DFT results

| Formula | Space group | System | Functional | Remark | Result | lab value |
|---|---|---|---|---|---|---|
| rock-salt CsF | - | - | DFT-PBEsol | - | effective mass of electrons 0.40 m_e | - |
| CsIO3 | R3m | - | DFT (LDA) | - | volume 18 Å³/atom | volume = 20.37 Å³/atom (296 K, diffraction) |
| Ta10VMo | I4/mmm | - | SOGGA | - | DOS within ~0.4 eV of E_F 1.249 states/eV per atom; enthalpy of mixing ΔH_mix from the P4/mmm end members Ta5V and Ta5Mo 0.007 meV/atom | - |
| RbB2NbO6 | R-3 | - | AM05 | - | mean clamped-ion dielectric constant 3.688; directionally averaged long-wavelength refractive index 1.920; optical anisotropy Δn (n_e − n_o) -0.374 | RbB2NbO6 (phase not stated): refractive index = 1.802 (at 589 nm, greatest principal value) |
| GaPOS3 | P1 | +2.4% uniaxial strain along [001] | hybrid DFT (HSE06) | - | computed E_gap 4.2 eV | - |
| AgPt | P4/mmm | 3/3 superlattice | DFT (r2SCAN) | - | ab-plane electron-phonon resistivity at 300 K 14.46 μΩ·cm; phonon-limited resistivity along the c axis at 300 K 26.70 μΩ·cm; electron-phonon coupling constant λ 0.609; average distance an electron travels between collisions at 300 K 7.587 nm | - |
| CuAgCd2Ga2Se6 | P1 | - | DFT (r2SCAN) | - | maximum zone-centre vibrational frequency of the computational cell 266.3 cm-1; enthalpy of mixing ΔH_mix from the Cm end members AgCdGaSe3 and CuCdGaSe3 5.329 meV/atom | - |
| LiBiTi2O6 | Pmm2 | - | hybrid DFT (HSE06) | - | computed E_gap 4.3 eV | - |
| Ba2CaZn | Cmm2 | - | PET-OMAD-S (machine-learned potential) | - | maximum zone-centre vibrational frequency of the computational cell 141.9 cm-1 | - |
| MgZrN2 | I41/amd | biaxially strained by -3% in the (001) plane | PET-MAD-S 1.6 (machine-learned potential) | - | volume 11 Å³/atom | - |
| Cr2Ir | Cmcm | - | r2SCAN+rVV10+SOC | - | volume 12 Å³/atom | - |
| Ni2B | I4/mcm | at 8 GPa | r2SCAN-L | - | DOS within ~0.2 eV of E_F 0.604 states/eV per atom | - |
| GaAl2P2Sb | I-4m2 | - | DFT (LDA) | - | computed direct gap E_g,dir 0.999 eV | - |
| PbGeSi2O8 | Immm | - | DFT-PBEsol | - | directionally averaged hole effective mass (harmonic mean) 1.418 m_e; G_VRH 108.8 GPa; Hill-averaged Young's modulus 281.0 GPa; VRH Poisson's ratio 0.292; polycrystalline longitudinal sound velocity 7.482 km s⁻¹ | - |
| BiSb3S4Te2 | Cm | - | HSE06+D3(BJ) | - | computed E_gap 0.8 eV | - |
| TiVS3Se | Cm | - | optB88-vdW | - | DOS within ~0.2 eV of E_F 0.489 states/eV per atom; spin polarisation of the electronic states near the Fermi level 67.44 %; largest local magnetic moment (spin contribution) 0.973 Bohr magnetons | - |
| ScBr2I | C2/m | - | PET-OMat-S+D3(BJ) (machine-learned potential) | - | bulk elastic modulus 16 GPa | - |
| Ti4HfC4 | I4/m | - | PET-OMat-S (machine-learned potential) | - | volume 12 Å³/atom | - |
| Zr2Ni2Sn | Cmmm | +1.5% biaxial strain in the (010) plane | DFT (r2SCAN) | - | DOS within ~0.2 eV of E_F 0.614 states/eV per atom; E_strain 5.582 meV/atom; mean in-plane stress σ_∥ (positive = tensile) 3.302 GPa | - |
| LiInGeF6 | P312 | - | r2SCAN+SOC | - | computed E_gap 4.0 eV | - |
| Zn3S2Te | R3m | - | DFT-PBEsol | - | elastic stiffness constant C13 38.77 GPa; elastic stiffness constant C33 127.3 GPa; elastic stiffness constant C44 23.53 GPa; VRH Poisson's ratio 0.305; polycrystalline longitudinal sound velocity 4.614 km s⁻¹; S-wave velocity of the polycrystalline material 2.443 km s⁻¹ | - |
| HfSnO4 | P-421m | - | DFT-PBEsol | - | lowest q = 0 optical phonon frequency ν_opt (minus sign if imaginary) 93.75 cm-1; directionally averaged lattice thermal conductivity κ_L at 300 K 17.86 W m⁻¹ K⁻¹; lattice thermal conductivity in the c direction at 300 K 21.64 W m⁻¹ K⁻¹ | - |
| MgLaAgSi2 | I-4m2 | - | MACE-MPA-0 (machine-learned potential) | without LO-TO splitting | top zone-centre optical mode 409 cm-1 | - |
| MgHg2Zn3Te6 | P3m1 | -3.6% uniaxial strain parallel to [0001] | BLYP+U | - | volume 34 Å³/atom | - |